{"compound": "Ta2NbCN2", "space_group": "Cm", "system": "neutral C monovacancy (V_C) (next to 6 Ta), 36 atoms per supercell", "method": "v2-sregTM", "density of states within about 0.4 eV of the Fermi level [states/eV per atom]": 0.376}
{"compound": "SrFe2OS2", "space_group": "Pmmn", "method": "DFT-r2SCAN", "remark": "not the ground state", "density of states within about 0.4 eV of the Fermi level [states/eV per atom]": 0.290, "spin polarisation near the Fermi level [%]": -99.36, "largest spin moment on one atom [μB]": 3.317, "experiment": "ordered moment 3.3 μB (for Fe, 10 K, neutron powder diffraction)"}
{"compound": "γ′-Ni3Al", "system": "Sb at the Al position (Sb_Al), site fraction 1/8", "method": "optB88-vdW", "density of states within about 0.4 eV of the Fermi level [states/eV per atom]": 0.924, "largest spin moment on one atom [μB]": 0.211}
{"compound": "PdPtAg7", "space_group": "P-6", "method": "DFT (LDA)", "density of states within about 0.4 eV of the Fermi level [states/eV per atom]": 0.361}
{"compound": "RuNi3Si8", "space_group": "Fmmm", "system": "neutral Ni monovacancy (V_Ni) (site 2 of 2), 24 atoms per supercell", "method": "DFT (LDA)", "density of states within about 0.4 eV of the Fermi level [states/eV per atom]": 0.271}
{"compound": "Ag7Al3", "space_group": "P-1", "system": "Sn at the Al position (Sn_Al) (next to 12 Ag), site fraction 1/9", "method": "DFT (LDA)", "remark": "doubtful", "density of states within about 0.4 eV of the Fermi level [states/eV per atom]": 0.269}
{"compound": "Ti5GaSb2", "space_group": "I4/mcm", "method": "r2SCAN+SOC", "density of states within about 0.4 eV of the Fermi level [states/eV per atom]": 0.809}
{"compound": "spinel Mg2VO4", "system": "Cr at the vanadium position (Cr_V), site fraction 1/4", "method": "DFT-HSE06", "density of states within about 0.4 eV of the Fermi level [states/eV per atom]": 0.000, "net spin moment of the cell [μB]": 5, "largest spin moment on one atom [μB]": 1.710}
{"compound": "WTi2IrO8", "space_group": "Cmm2", "system": "neutral Ti monovacancy (V_Ti) (site 2 of 2), 24 atoms per supercell", "method": "DFT-r2SCAN", "density of states within about 0.4 eV of the Fermi level [states/eV per atom]": 0.347}
{"compound": "rock-salt ZrN", "space_group": "Fm-3m", "method": "DFT (LDA)", "density of states within about 0.4 eV of the Fermi level [states/eV per atom]": 0.313}
{"compound": "LaSc5Rh4", "space_group": "P4/mmm", "method": "DFT-r2SCAN", "density of states within about 0.4 eV of the Fermi level [states/eV per atom]": 0.600}
{"compound": "LaTi2B2", "space_group": "Fmmm", "method": "BLYP", "density of states within about 0.4 eV of the Fermi level [states/eV per atom]": 0.777}
{"compound": "Fe8Ga", "space_group": "I4/mmm", "method": "DFT-HSE06", "density of states within about 0.4 eV of the Fermi level [states/eV per atom]": 0.365, "spin polarisation near the Fermi level [%]": -44.47, "largest spin moment on one atom [μB]": 2.981}
{"compound": "Hf2Zr3Sb3", "space_group": "P63/mcm", "method": "r2SCAN+D3(BJ)-ATM", "density of states within about 0.4 eV of the Fermi level [states/eV per atom]": 0.785}
{"compound": "TiCr2", "space_group": "Fd-3m", "system": "Nb substituting for Ti, 1 in 8", "method": "r2SCAN+SOC", "density of states within about 0.4 eV of the Fermi level [states/eV per atom]": 0.577}
{"compound": "Sc2PdAu", "space_group": "P4/mmm", "system": "Lu at the Sc position (Lu_Sc), site fraction 1/16", "method": "DFT-HSE06", "density of states within about 0.4 eV of the Fermi level [states/eV per atom]": 0.529}
{"compound": "Y4C5", "space_group": "Pbam", "method": "DFT (LDA)", "density of states within about 0.4 eV of the Fermi level [states/eV per atom]": 0.369}
{"compound": "SrCu3Si2", "space_group": "P63/mmc", "system": "Al substituting for Si, 1 in 12", "method": "DFT-PBEsol", "density of states within about 0.4 eV of the Fermi level [states/eV per atom]": 0.361}
{"compound": "AgCu8Se6", "space_group": "R-3", "method": "DFT-PBEsol", "density of states within about 0.4 eV of the Fermi level [states/eV per atom]": 0.494}
{"compound": "Ge3Si2C", "space_group": "P3m1", "system": "neutral C monovacancy (V_C), 24 atoms per supercell", "method": "HSEsol", "density of states within about 0.4 eV of the Fermi level [states/eV per atom]": 0.136}
{"compound": "ZrSi2", "space_group": "C2/c", "system": "In at the Zr position (In_Zr), site fraction 1/10", "method": "OFR2", "density of states within about 0.4 eV of the Fermi level [states/eV per atom]": 0.298}
{"compound": "La2Pt2Pd4B", "space_group": "I4/mmm", "method": "TASK", "density of states within about 0.4 eV of the Fermi level [states/eV per atom]": 0.310}
{"compound": "BaRhCu2", "space_group": "R3m", "system": "Sr at the Ba position (Sr_Ba), site fraction 1/8", "method": "DFT-HSE06", "density of states within about 0.4 eV of the Fermi level [states/eV per atom]": 0.387}
{"compound": "Ag2CuSbTe4", "space_group": "I-42m", "system": "Zn substituting for Cu, 1 in 5", "method": "DFT-r2SCAN", "density of states within about 0.4 eV of the Fermi level [states/eV per atom]": 0.399}
{"compound": "Ni2AgIn", "space_group": "P-3m1", "system": "Sn at the In position (Sn_In) (6-fold site), site fraction 1/9", "method": "r2SCAN+rVV10", "density of states within about 0.4 eV of the Fermi level [states/eV per atom]": 0.746}
{"compound": "CrB-type ScSi", "space_group": "Cmcm", "system": "Fe substituting for Sc, 1 in 14", "method": "DFT-r2SCAN", "density of states within about 0.4 eV of the Fermi level [states/eV per atom]": 0.484, "spin polarisation near the Fermi level [%]": -3.42, "net spin moment of the cell [μB]": 3.079, "largest spin moment on one atom [μB]": 3.028}
{"compound": "HfZr4Se7Te3", "space_group": "P3m1", "system": "neutral Zr vacancy (site 4 of 4), 45-atom cell", "method": "rVV10", "density of states within about 0.4 eV of the Fermi level [states/eV per atom]": 0.398}
{"compound": "Pd3Cu2", "space_group": "I4/mmm", "method": "vdW-DF3-opt2", "density of states within about 0.4 eV of the Fermi level [states/eV per atom]": 1.144}
{"compound": "Sc3As2S", "space_group": "C2/m", "method": "WC", "density of states within about 0.4 eV of the Fermi level [states/eV per atom]": 0.331}
{"compound": "Y6Ta12ON23", "space_group": "Cm", "method": "DFT (LDA)", "density of states within about 0.4 eV of the Fermi level [states/eV per atom]": 0.186}
{"compound": "La6IrCo", "space_group": "R-3", "method": "DFT-r2SCAN", "density of states within about 0.4 eV of the Fermi level [states/eV per atom]": 1.074}
{"compound": "rock-salt TiN", "space_group": "Fm-3m", "system": "Sc substituting for Ti, 12.5% Sc", "method": "DFT-PBEsol", "density of states within about 0.4 eV of the Fermi level [states/eV per atom]": 0.397}